According to HISS, a Bi atom occupying a Sc lattice site (Bi_{Sc}) in ScCoBN (P4/nmm) (1-in-8 replacement) has a density of states within about 0.4 eV of the Fermi level of 0.101 states/eV per atom.
At the HSE06 level, In substituting for Ge (site 2 of 2) in Zn3Ga2Ge3N8 (Cmm2) (1 in 6) shows a density of states within about 0.4 eV of the Fermi level of 0.080 states/eV per atom.
At the optPBE-vdW level, Al substituting for Si (next to 3 Co and 1 Ni) in TaCoNiSi3 (R3m) (1 in 12) shows a density of states within about 0.4 eV of the Fermi level of 0.236 states/eV per atom.
At the OFR2 level, S substituting for N (site 1 of 2) in Ta3CN2 (P-6m2) (1 in 16) shows a density of states within about 0.4 eV of the Fermi level of 0.346 states/eV per atom.
At the PBEsol level, a Si atom occupying a P lattice site (Si_{P}) (next to 1 La, 2 Sc and 3 Y) in LaY2ScP4 (P2/m) (1-in-16 replacement) shows a density of states within about 0.4 eV of the Fermi level of 0.259 states/eV per atom.
According to sX-LDA, neutral Al on the Y site (Al_{Y}) (6-fold site) in Y3Al2 (P4/mbm) (simulation box of 30 atoms) has a density of states within about 0.4 eV of the Fermi level of 1.010 states/eV per atom.
At the HSE06 level, PtPdV6Si4 (Pm) shows a density of states within about 0.4 eV of the Fermi level of 0.427 states/eV per atom.
According to BLYP, a Mo atom occupying a vanadium lattice site (Mo_{V}) (site 2 of 2) in WV2IrO8 (Imm2) (1-in-6 replacement) has a density of states within about 0.4 eV of the Fermi level of 0.331 states/eV per atom, a spin polarisation near the Fermi level of 70.36 %, a net spin moment of the cell of 7.434 μB and a largest spin moment on one atom of 1.568 μB.
At the r2SCAN+SOC level, LaFeSi2 (Cmcm) shows a density of states within about 0.4 eV of the Fermi level of 0.545 states/eV per atom.
At the PBEsol level, Si substituting for Al (next to 8 Ir) in Ir4PtAl5 (P4/mmm) (1 in 20) shows a density of states within about 0.4 eV of the Fermi level of 0.219 states/eV per atom.
According to PBEsol, neutral Al on the Ti site (Al_{Ti}) (16-fold site) in Ti6Al7 (R-3m) (simulation box of 52 atoms) has a density of states within about 0.4 eV of the Fermi level of 0.649 states/eV per atom.
At the HISS level, Hf4Ni7PdSn4 (P-43m) shows a density of states within about 0.4 eV of the Fermi level of 0.269 states/eV per atom and an energy of mixing from HfPd2Sn and HfNi2Sn in the Fm-3m structure of 12.26 meV/atom.
At the PBEsol level, PrRuSi (P4/nmm) shows a density of states within about 0.4 eV of the Fermi level of 2.356 states/eV per atom, a spin polarisation near the Fermi level of 70.11 % and a largest spin moment on one atom of 2.050 μB. Measurements on it find an ordered moment of 2.67 μB (for Pr, neutron diffraction).
At the PBEsol level, an Au atom occupying a Mg lattice site (Au_{Mg}) (14-fold site) in Mg3Ag4Al (I4/mmm) (doped with 16.7% gold) shows a density of states within about 0.4 eV of the Fermi level of 0.268 states/eV per atom.
At the LDA level, neutral Ga on the Zn site (Ga_{Zn}) (8-fold site) in Ca2Zn3InGa4 (P-4m2) (simulation box of 30 atoms) shows a density of states within about 0.4 eV of the Fermi level of 0.288 states/eV per atom.
According to MVS, L12 TiAl3 (Pm-3m) has a density of states within about 0.4 eV of the Fermi level of 0.501 states/eV per atom.